## chalcopyrite magnesium silicon nitride, external pressure of 7.5 GPa
PBEsol results
calculated direct gap Eg,dir: 3.555 eV
experiment: MgSiN2 (Pna21): smallest direct gap = 6.35 eV (film, optical transmittance)

## LiNb₂O₅ in Pnma, #62
r2SCAN results
formation energy: -2.72 eV atom⁻¹

## MnRu₃ in P6₃/mmc, #194
r2SCAN results
density of states within about 0.2 eV of the Fermi energy: 0.900 states/eV per atom

## Ga₂AlP₃ in P3m1, #156
LDA results
average volume per atom: 19.8 Å³/atom